HSE06 predicts that Mo2GaC (P-6m2) (+2.25% shear strain between [1-100] and [11-20]) has an average vF of 5.300 10⁵ m/s.
r2SCAN predicts that IrNi5 (P-62m) (-1.5% biaxial strain in the (0001) plane) (remark: doubtful) has a volume of 11 Å3/atom.
PBEsol gives VNb₃S₁₀ (Pm) a mh* (harmonic average over directions) of 1.406 m0.
vdW-DF2 predicts that BaPbRhGe2 (I4mm) has a formation energy of -0.4 eV/atom.
optB88-vdW predicts that PtS₂F₂ (C2/m) (at 1.5 gigapascals) has an electronic density of states near the Fermi level (within about 0.2 eV) of 0.473 states/eV per atom.
MACE-MPA-0 (machine-learned potential) gives Ru₃Ir₃W₂ (P3̄m1) a bulk elastic modulus of 384 GPa.
HSE06 gives UNa₄O₅ (I4/m) (+2.25% strain applied along the [001] axis) a calculated band gap of 4.1 eV.
r2SCAN gives SrCuSe2 (Cmcm) (-2.4% biaxial strain in the (001) plane) a calculated band gap of 0.0 eV.
GW (G₀W₀@PBEsol) gives thortveitite-type In₂Si₂O₇ a calculated minimum direct band gap of 4.998 eV.
PET-OMat-S (machine-learned potential) gives Cd₁₂MgGd₃ (P6̄m2) a second-order elastic constant C11 of 50.97 GPa, a second-order elastic constant C12 of 52.26 GPa, a second-order elastic constant C13 of 34.40 GPa, a second-order elastic constant C33 of 91.34 GPa and a second-order elastic constant C44 of 17.52 GPa.
r²SCAN0 gives CsGeO₆Cl (P312) a calculated band gap of 5.3 eV.
MACE-MPA-0 (machine-learned potential) predicts that Mg2Hg2S3Se (Cmm2) has a bulk elastic modulus of 48 GPa.
r2SCAN predicts that AgZnSbO4 (I-4) has an average electron effective mass of 0.29 m0.
r²SCAN+D3(BJ)-ATM gives C₅H₈Cl₈Ta₂O₅ (P2₁/c) a calculated minimum direct band gap of 3.222 eV.
r2SCAN gives IrAg7 (Fm-3m) a volume of 17 Å3/atom.
HSE06 predicts that ZnFeTi₄ (P4/mmm) has a formation energy of -0.1 eV/atom.
r2SCAN gives Au4InSb3 (Cmmm) (+0.75% biaxial strain in the (010) plane) a calculated band gap of 0.0 eV.
r2SCAN gives TiPbTeO₆ (P6̄c2) a density of 6.256 g/cc, a nearest-neighbor distance averaged over all atoms of 2.004 Å, a lattice parameter a of 5.212 Å, a c-axis lattice parameter of 10.80 Å and an average distance from the Ti site to its 6 nearest neighbors of 1.972 Å.
HSE06 predicts that AgSbSe (Pnma) (+1.6% strain applied along the [001] axis) has a lattice parameter a of 12.85 Å, a length of lattice vector b of 4.298 Å, a c-axis lattice parameter of 6.480 Å, a density of 5.727 g/cc, a nearest-neighbor distance averaged over all atoms of 2.588 Å and a minimum distance from Sb to its nearest neighbors of 2.552 Å.
PBEsol predicts that Li₂BaGeS₄ (P4̄2c) has a density of 3.157 g/cc, a nearest-neighbor distance averaged over all atoms of 2.414 Å, a lattice parameter a of 6.369 Å and a c-axis lattice parameter of 9.131 Å. Experiment gives Li2BaGeS4 (tetragonal, I-42m) a density of 3.303 g/cm³ (calculated from X-ray cell).
PBEsol predicts that HfPtNi2Al4 (R3m) (on the lattice of TiPtNi2Al4) has an electronic density of states near the Fermi level (within about 0.2 eV) of 0.504 states/eV per atom.
M06-2X gives β-SnCsBr₃ ((001) plane strained biaxially by +3%, remaining dimensions unchanged) a calculated band gap of 3.5 eV.
r²SCAN+D3(BJ) predicts that Mo₃WS₆Se₂ (Imm2) (strained +3.6% in shear between [001] and [100]) has a calculated minimum direct band gap of 1.180 eV.
PBEsol predicts that CsBe4As3 (P4/mmm) has a volume of 18 Å3/atom.
HSE06+D3 predicts that C₆Cl₂N₂S₄ (P2₁/c) ((001)-plane biaxial strain: -1.2%) has an average electron effective mass of 1.62 m0.
LDA gives AlInZrLu (P4mm) an electronic density of states near the Fermi level (within about 0.2 eV) of 1.008 states/eV per atom and an average vF of 3.002 10⁵ m/s.
PBEsol gives In₅CoLa (P4/mmm) (strained +2.25% in shear between [100] and [001]) an electronic density of states near the Fermi level (within about 0.2 eV) of 0.384 states/eV per atom, an E_strained − E_unstrained of 1.282 meV per atom and a shearing stress (τ) of 0.812 GPa.
r2SCAN gives MgSnCd₂O₄ (Imm2) a mh* (harmonic average over directions) of 0.429 m0.
PBEsol gives Ni₅Co (P4/mmm) (remark: without LO-TO splitting) a top zone-centre optical mode of 299 cm-1.
HSE06 gives scheelite-type ScVO4 (I41/a) (-1.6% uniaxial strain along [110]) a volume of 10 Å3/atom. In experiments on unstrained ScVO4 (I41/amd), the volume is 11.72 Å³/atom (diffraction).
PBEsol predicts that Pb₃CGe₂ (Imm2) (at 6 gigapascals) has an electronic density of states near the Fermi level (within about 0.2 eV) of 0.144 states/eV per atom.
r2SCAN predicts that AlGa₆La (P4/mmm) (uniaxial ε_[110] = +3%, ε⊥ = 0) has a uniaxial stress σ (positive in tension) of 2.362 GPa.